DFT results

Formula, Symmetry, Case, measured, Theory, Remark, Result
Hf3BN2, Immm, -, -, DFT-r2SCAN, -, D_calc 12.90 g/cc; decomposition energy ΔEd (compound minus competing phases) 10 meV atom⁻¹; cohesion energy 7.43 eV atom⁻¹; total DOS at the Fermi energy 0.21 per eV per atom
LuZnGaO4, P2/m, -, -, DFT-HSE06, -, calculated minimum direct energy gap 4.11 eV
clathrate-I Ge19Sb4I4(1 1 0) slab, -, -, -, DFT-r2SCAN, -, ionization potential 5.53 eV
chalcopyrite MgSiAs2, -, -, -, DFT-HSE06, -, maximum directional lattice thermal conductivity κ_lat at T = 300 K with the HSE06 hybrid functional 19.98 W/(m·K)
RbCaAs, P6_3/mmc, "temperature: 900, bands: hse06, carriers: holes, doping: 19", -, "AMSET without the carriers' screening of phonons (r²SCAN's bands fitted to HSE06's, with spin-orbit coupling)", -, "S (AMSET, p = 10¹⁹ cm⁻³, T = 900 K) 266 uV/K; p-type PF_max (AMSET, 900 K) 2.6 μW/(cm K²); maximum p-type power factor along the best axis at 900 K from AMSET 4.5 μW/(cm K²); AMSET peak σS² along the most favorable axis divided by σS² along the least favorable axis at equal p-type doping and 900 K 2.8; p-type zT_max at 900 K for an assumed κ_lat 0.20"
thortveitite-type Mg2As2O7, C2/m, -, volume = 11.77 Å³/atom (diffraction), DFT-r2SCAN, -, cell volume per atom 11.8 Å3/atom
CdSn2As2(0001) slab, R-3m, -, -, r²SCAN+rVV10, -, surface energy per unit area 0.35 J m-2
Y2Ti2Co15, R-3m, -, -, DFT-r2SCAN, -, net magnetic moment μ 1.12 Bohr magnetons per atom
AgZn2InTe4, I-42m, -, -, Boltzmann equation in the hybrid HSE06, -, "off-diagonal share of the lattice thermal conductivity at 300 K in an HSE06 BTE calculation 1.90 %; κL,max/κL,min at 300 K (HSE06, BTE) 1.02; lattice contribution to the thermal conductivity at 300 K, minimized over direction (Boltzmann equation, HSE06 hybrid functional) 4.23 W/(m·K); average phonon linewidth-to-frequency ratio at 300 K from the Boltzmann transport equation with HSE06 1.49 %; average lattice thermal conductivity at 300 K (HSE06) 4.28 W/(m·K)"
Rb4NaNb5O15, Pm, -, -, HSEsol, -, calculated energy band gap 3.40 eV
tetradymite (Bi2Te2S), R-3m, -, -, r²SCAN+D4, -, bulk modulus B0 27 GPa
Zr4Fe4Si7, I4/mmm, -, -, DFT-r2SCAN, -, formation energy -0.67 eV atom⁻¹
KCuZnTe2, I-4m2, -, -, DFT-HSE06, -, formation energy -0.69 eV atom⁻¹
Ca5Te4Se, I-4m2, -, -, HSEsol, -, ε∞ 4.73; lowest Γ-point optical vibrational wavenumber 23 1/cm; highest phonon frequency at Γ with the non-analytical term correction 264 1/cm
SnP2Se6, R3, -, -, DFT-HSE06, or more, HSE06-calculated hole mass mh along the highest-mass direction 50 mₑ
BaSi6ON8, Imm2, "gap: HSE06, wavelength: 589, thickness: 500", -, r²SCAN with independent particles and HSE06's gap, -, spread in the absorption edge across light polarizations 0.39 eV; optical absorption coefficient α at 589 nm 0.00 per μm; theoretical maximum solar cell efficiency for a film 500 nm thick 0.0 %; ion-clamped dielectric constant within the independent-particle approximation (IPA) 3.79; reciprocal dispersive power 45.8
Zr2CuSi4, Cmcm, -, -, "r²SCAN, with independent particles", -, film extinction coefficient at 365 nm 2.72; Re(ñ) of the film at 365 nm 3.06
MgHg4Te5, I-4m2, temperature: 100, -, DFT-r2SCAN, -, "τ_4ph⁻¹/τ_tot⁻¹ for heat-carrying modes (r2SCAN-BTE, T = 100 K) 31.4 %; phonon mean free path at which the normalized cumulative κL reaches 0.5 (BTE with r2SCAN, T = 100 K) 154.7 nm"
Al2(SeO4)3, R-3, -, -, DFT-r2SCAN, -, bulk modulus B0 61 GPa
Nb3N2, R-3c, "temperature: 300, mass of: N, mass: 56.0", -, "Boltzmann equation in r²SCAN+rVV10, with N's mass set to 56", "without scattering by electrons; metallic, and in good metals electrons carry most of the heat; the lattice part leaves out scattering by electrons, so may be too high", "r2SCAN Boltzmann-transport lattice thermal conductivity κ_lat at 300 K, averaged over x, y and z, with the mass of one element artificially changed 30.20 W/(m·K); lattice thermal conductivity along the most conductive direction at 300 K (BTE, r2SCAN, atomic mass of one element changed) 32.51 W/(m·K); smallest principal component of the lattice thermal conductivity tensor at 300 K from the Boltzmann transport equation with r²SCAN and a modified mass for one element 29.04 W/(m·K); r2SCAN-BTE phonon thermal conductivity anisotropy factor (highest/lowest direction) at 300 K after changing the atomic mass of one element 1.12; isotopically pure average lattice thermal conductivity at 300 K (r2SCAN, BTE, one element's mass changed) 30.25 W/(m·K); BTE-calculated LTC along the a axis at 300 K using r2SCAN with one element assigned a different mass 29.04 W/(m·K)"
NaZr3Te6, P-31m, -, -, DFT-r2SCAN, -, cell volume per atom 33.1 Å3/atom
Lu2TiO5, Ama2, (011) surface, -, DFT-r2SCAN, -, surface energy per unit area 0.87 J m-2
Hg2Zn2TeSe3, C2, -, -, DFT-HSE06, -, calculated minimum direct energy gap 0.93 eV
pyrochlore Y2Ge2O7, Fd-3m, -, -, Boltzmann equation in r²SCAN, -, "coherence fraction κC/(κP + κC) at 300 K from r2SCAN BTE calculations 7.67 %; κL,max/κL,min at 300 K (r2SCAN, BTE) 1.00; worst-direction phonon thermal conductivity kph at 300 K (Boltzmann transport, r2SCAN) 7.61 W/(m·K); mean phonon Γ/ω at 300 K (r2SCAN BTE) 2.30 %; orientationally averaged κ_lat at 300 K from r2SCAN 7.61 W/(m·K)"